formula & symmetry & system & method & remark & result & experiment \\
\hline
TiSSe & No. 187 & P-6m2 ordered phase, 0% dissimilar pairs & GFN1-xTB (tight binding) & doubtful: it relaxed to a cell whose proportions differ from the given one's by over 8% & atomic volume 18.0 Å³/atom & - \\
TmTb2Ni3Ga8 & Immm & - & DFT-PBE & - & formation energy per atom -0.57 eV/atom & - \\
Ga$_4$N$_2$PAs & No. 156 & - & DFT-PBE & - & length of lattice vector a 3.597 Å; c 11.92 Å; D$_{calc}$ 5.133 g/cc; average nearest-neighbor distance 2.129 Å; d$_{min}$(N–first shell) 1.971 Å; first-shell N bond distance (max.) 2.144 Å & - \\
Ru$_4$Mn$_2$NbTa & No. 166 & (0001) plane strained biaxially by -3%, remaining dimensions unchanged & MACE-MPA-0 (machine-learned potential) & - & strain energy 51.05 meV/atom; ⟨σ$_∥$⟩ (tension positive) -19.54 GPa & - \\
W$_3$Ta$_2$N$_5$ & No. 187 & (0001) plane strained biaxially by +2.4%, remaining dimensions unchanged & TPSS & - & near-Fermi-level density of states (DOS, window half-width ≈ 0.2 eV) 0.393 states/eV per atom & - \\
Rb3NbO8 & I-42m & - & revTPSS & - & atomic volume 17.4 Å³/atom & - \\
Zn$_3$MgS$_4$ & No. 156 & - & DFT-HSE06 & - & calculated energy gap 3.58 eV & Zn0.75Mg0.25S (alloy, P63mc): band gap = 3.95 eV (film, 300 K, optical transmission) \\
ZrVF6 & I4/mmm & - & DFT-PBE & - & atomic volume 17.0 Å³/atom & ZrVF6 (Fm-3m): volume = 16.74 Å³/atom (diffraction) \\
Mg$_2$STe & No. 156 & (11-20)-plane biaxial strain: +1% & DFT-PBE & - & calculated energy gap 1.39 eV & - \\
AuInSb$_2$ & No. 160 & - & PET-OMat-S (machine-learned potential) & - & formation energy per atom 0.02 eV/atom & - \\
NbTaTiN$_3$ & No. 156 & at p = 10 GPa & DFT-r2SCAN & - & near-Fermi-level density of states (DOS, window half-width ≈ 0.2 eV) 0.384 states/eV per atom & - \\
Ni$_5$Co$_3$Si$_3$Ge & No. 6 & - & DFT-PBEsol & - & d$_{min}$(Ge–first shell) 2.334 Å; first-shell Ge bond distance (max.) 2.643 Å & - \\
MoVGe$_4$ & No. 11 & - & optB86b-vdW & - & calculated energy gap 0.00 eV & - \\
SnGeSi2O8 & Imm2 & - & DFT-PBEsol & - & length of lattice vector a 6.179 Å; b 6.321 Å; c 5.761 Å; D$_{calc}$ 5.543 g/cc; average nearest-neighbor distance 1.812 Å & - \\
CdPdLu$_4$ & No. 216 & - & BLYP & - & near-Fermi-level density of states (DOS, window half-width ≈ 0.4 eV) 0.864 states/eV per atom & - \\
Na2LiSbO4 & P-6m2 & - & HSE03 & - & calculated energy gap 0.00 eV & - \\
ZnFeS$_3$O$_8$ & No. 5 & - & DFT-r2SCAN & - & largest on-site spin moment 3.670 Bohr magnetons & - \\
Nb$_2$TaN$_3$ & No. 63 & Cmcm ordered phase, 33% dissimilar pairs & DFT-PBE & - & near-Fermi-level density of states (DOS, window half-width ≈ 0.4 eV) 0.192 states/eV per atom; total-energy difference E − E(ordered Amm2) -0.889 meV/atom & - \\
Sn3Si5 & P-43m & +1.2% uniaxial strain along [111] & DFT-PBEsol & without LO-TO splitting & ω$_{max}$(Γ) 422 cm^-1 & - \\
rhombohedral Sb & R-3m & -0.75% uniaxial strain along [0001] & DFT-PBE & - & strain energy 0.199 meV/atom; σ (uniaxial, tension positive) -0.234 GPa & - \\
Zn$_3$Mg$_2$O$_5$ & No. 44 & - & DFT-PBEsol & - & calculated minimum vertical band gap 1.356 eV & Zn0.6Mg0.4O (alloy, wurtzite, P63mc): optical gap = 4.35 eV (film, 298 K, direct-gap plot, excitonic edge, barrier layer, optical transmittance) \\
GeSi$_{15}$ & No. 38 & - & DFT-PBEsol & - & atomic volume 20.3 Å³/atom & - \\
CdTe & No. 225 & with the lattice vectors of SnTe & rev-vdW-DF2 & - & calculated energy gap 0.00 eV & unstrained CdTe (F-43m): band gap = 1.5 eV (single crystal, 300 K, photoacoustic absorption edge) \\
ZnAg$_3$ & No. 221 & - & BLYP & - & atomic volume 18.3 Å³/atom & - \\
wurtzite GaP & No. 186 & +2.4% strain applied along the [11-20] axis & DFT-PBE & - & average lateral strain -0.496 % & - \\
TaSiC$_2$ & No. 186 & +4.5% strain along the [1-100] axis, no transverse cell relaxation & TPSS & - & calculated energy gap 0.00 eV & - \\
MoNb$_3$Ta$_2$C$_6$ & No. 156 & (11-20)-plane biaxial strain: -2% & DFT-PBEsol & - & near-Fermi-level density of states (DOS, window half-width ≈ 0.4 eV) 0.363 states/eV per atom; strain energy 19.88 meV/atom; ⟨σ$_∥$⟩ (tension positive) -15.02 GPa & - \\
Nb$_2$CN & No. 166 & +1.6% strain applied along the [0001] axis & WC & - & near-Fermi-level density of states (DOS, window half-width ≈ 0.2 eV) 0.314 states/eV per atom; Fermi-surface average of v$_F$ 7.198 10⁵ m/s & - \\
NiCoMn$_2$ & No. 47 & (100)-plane biaxial strain: +2.25% & DFT-PBEsol & - & net magnetization 0.28 Bohr magnetons per atom & - \\
NbVCB & No. 160 & +1% strain applied along the [0001] axis & PET-MAD-S 1.6 (machine-learned potential) & - & strain energy 1.279 meV/atom; σ (uniaxial, tension positive) 3.859 GPa & - \\
HgSnSeTe & No. 25 & -3% strain applied along the [001] axis & MACE-MPA-0 (machine-learned potential) & - & strain energy 1.330 meV/atom; σ (uniaxial, tension positive) -0.463 GPa & - \\
Li$_8$GeO$_6$ & No. 185 & - & DFT (LDA) & - & G$_{Hill}$ 57.87 GPa; Hill-averaged Young's modulus 142.3 GPa; second-order elastic constant C$_{11}$ 160.3 GPa; second-order elastic constant C$_{12}$ 53.13 GPa; second-order elastic constant C$_{13}$ 50.81 GPa & - \\